Simulation summary

* Ba3BeO4 [R-3c]: r2SCAN meta-GGA optical dielectric constant 3.72, lowest zone-centre optical mode frequency 59 cm⁻¹, maximum zone-center phonon frequency with LO-TO splitting 936 cm⁻¹
* Ba5Sr2O5(O2)2 [I4/mmm]: r2SCAN meta-GGA optical dielectric constant 3.71, lowest zone-centre optical mode frequency 33 cm⁻¹, maximum zone-center phonon frequency with LO-TO splitting 893 cm⁻¹
* α-strontium metatantalate: r2SCAN meta-GGA optical dielectric constant 4.47, lowest zone-centre optical mode frequency 44 cm⁻¹, maximum zone-center phonon frequency with LO-TO splitting 910 cm⁻¹
* Ba2YAgO3Te [P-421m]: r2SCAN meta-GGA optical dielectric constant 5.28, lowest zone-centre optical mode frequency 30 cm⁻¹, maximum zone-center phonon frequency with LO-TO splitting 622 cm⁻¹
* Ba2HfZrO6 [Fm-3m]: r2SCAN meta-GGA optical dielectric constant 4.41, lowest zone-centre optical mode frequency 43 cm⁻¹, maximum zone-center phonon frequency with LO-TO splitting 808 cm⁻¹
* Bi3Mn2SbSeS7 [Cm]: PBEsol+U, on the structure from r2SCAN+rVV10 optical dielectric constant 12.26
* yttrium orthoaluminate [C2/c]: r2SCAN meta-GGA optical dielectric constant 3.88, lowest zone-centre optical mode frequency 60 cm⁻¹, maximum zone-center phonon frequency with LO-TO splitting 772 cm⁻¹; vs expt.: YAlO3 (orthorhombic distorted perovskite (Pbnm), Pnma): electronic permittivity = 3.625 (single crystal, along b, 300 K, spectroscopic ellipsometry)
* celestine (SrSO4) [Pnma]: HSE06 hybrid DFT optical dielectric constant 2.59, lowest zone-centre optical mode frequency -34 cm⁻¹, maximum zone-center phonon frequency with LO-TO splitting 1290 cm⁻¹
* Sm2MgZrO6 [P21/c]: HSE06 hybrid DFT optical dielectric constant 3.98, lowest zone-centre optical mode frequency 81 cm⁻¹, maximum zone-center phonon frequency with LO-TO splitting 687 cm⁻¹
* Ba3Nd2Ag2O5Te2 [Cmc21]: r2SCAN meta-GGA optical dielectric constant 5.59, lowest zone-centre optical mode frequency 21 cm⁻¹, maximum zone-center phonon frequency with LO-TO splitting 651 cm⁻¹
* calcium magnesium tungstate [R3]: HSE06 hybrid DFT optical dielectric constant 3.82, lowest zone-centre optical mode frequency 98 cm⁻¹, maximum zone-center phonon frequency with LO-TO splitting 864 cm⁻¹
* SrCdB2O5 [C2/c]: r2SCAN meta-GGA optical dielectric constant 3.10, lowest zone-centre optical mode frequency 66 cm⁻¹, maximum zone-center phonon frequency with LO-TO splitting 1448 cm⁻¹
* Zn4Ti3Ge3O16 [P1]: r2SCAN meta-GGA optical dielectric constant 4.66, lowest zone-centre optical mode frequency 89 cm⁻¹, maximum zone-center phonon frequency with LO-TO splitting 822 cm⁻¹
* Sm2MgHfO6 [P21/c]: r2SCAN meta-GGA optical dielectric constant 4.16, lowest zone-centre optical mode frequency 77 cm⁻¹, maximum zone-center phonon frequency with LO-TO splitting 693 cm⁻¹
* Ca2HfZrO6 [P21/c]: HSE06 hybrid DFT optical dielectric constant 3.93, lowest zone-centre optical mode frequency 88 cm⁻¹, maximum zone-center phonon frequency with LO-TO splitting 790 cm⁻¹
* YSbO3 [P21/c]: r2SCAN meta-GGA optical dielectric constant 4.04, lowest zone-centre optical mode frequency 49 cm⁻¹, maximum zone-center phonon frequency with LO-TO splitting 792 cm⁻¹